Calculated properties

Compound; Symmetry; System; Method; Remark; Theoretical band gap [eV]; lab value
CaZrTi2O7; C2; -; HSE06 hybrid DFT; -; 5.43; -
tetragonal ordered BeS0.5Se0.5; No. 115; -; DFT-LDA; -; 2.21; -
tetragonal intermetallic Zr4CdGa; No. 97; +2% uniaxial strain along [110], other dimensions held; HSEsol+SOC; -; 0.00; -
Mo3N; R-3c; on the lattice of Ti3N; HSE06 hybrid DFT; -; 0.00; -
tetragonal intermetallic BaMgIn3; No. 119; -0.5% biaxial strain in the (001) plane; LDA (VWN); -; 0.00; -
tetragonal Ga3PSb2; No. 119; at 1 GPa; DFT (PBEsol); doubtful: the gap is so narrow that the bands may be crossed or inverted; 0.13; -
Sc6AlN7; Immm; +1.6% biaxial strain in the (001) plane; r2SCAN meta-GGA; -; 0.52; -
Y4InAl; P-6m2; on the lattice of Sc4InAl; HSE06 hybrid DFT; -; 0.00; -
tetragonal RbClF; No. 139; -; HSE06 hybrid DFT; -; 4.87; -
2H-carborundum; No. 186; -0.75% biaxial strain in the (11-20) plane; r²SCAN+rVV10; -; 2.58; unstrained SiC (2H, P63mc): band gap = 3.3 eV
tetragonal ordered In0.25Ga0.75N; No. 115; +2.25% uniaxial strain along [100]; SCAN0; -; 2.83; In0.25Ga0.75N (alloy, wurtzite, P63mc): band gap = 2.71 eV (film, spectroscopic ellipsometry)
tetragonal Na2MgSiS4; No. 121; -; DD-r²SCANH; -; 5.29; -
orthorhombic Ti2W3C5 (titanium tungsten carbide); No. 38; -; HSEsol+SOC; -; 0.00; -
trigonal PbCd3S2Te2; No. 156; -; WC; -; 0.27; -
monoclinic ordered Fr2KI0.5Br2.5; No. 8; -; DFT (PBEsol); -; 3.58; -
hexagonal MnSe2 (manganese diselenide); No. 194; -; optB88-vdW; not the ground state; 0.00; -
tetragonal ordered Sc0.5Al0.5N; No. 129; -; DFT (PBEsol); doubtful: the gap is so narrow that the bands may be crossed or inverted; 0.12; -
Co3N; P6322; -; HISS; doubtful: the cell isn't fully relaxed; 0.00; -
tetragonal NaLiTeO4; No. 82; +2.4% uniaxial strain along [110]; HSE06 hybrid DFT; -; 4.81; -
monoclinic TlHSe; No. 6; -; HSE06 hybrid DFT; -; 0.88; -
tetragonal intermetallic Co4Ni3Pt3Cu2; No. 139; -; mTASK; -; 0.00; -
tetragonal intermetallic Zr2MnFeRu4; No. 139; -; PBEsol+DMFT; -; 0.00; -
In2Au3P5; R3m; -; HSE06 hybrid DFT; -; 0.00; -
InGa3P3Sb; P3m1; +1.6% biaxial strain in the (11-20) plane, other dimensions held; DFT-LDA; -; 0.00; -
tetragonal intermetallic Ti3Mn2Ru; No. 123; -; r2SCAN meta-GGA; doubtful; 0.00; -
triclinic SnPbGe2Si8; No. 1; +1.2% biaxial strain in the (010) plane; MN15; -; 1.71; -
K3Cu3P2; R-3m; at 1 GPa; revTPSS; -; 1.27; -
L12 Pd3Sn; No. 221; -; HISS; -; 0.00; -
orthorhombic CsTaO3 (cesium metatantalate); No. 65; -; HSE03; -; 3.14; -
fluorite-type PtSn2; Fm-3m; -; vdW-DF; -; 0.00; -
Na2CdSnSeS3; P1; -; r2SCAN meta-GGA; -; 2.28; -
Na2YAgI2Br4; P1; -; r²SCANh; -; 4.21; -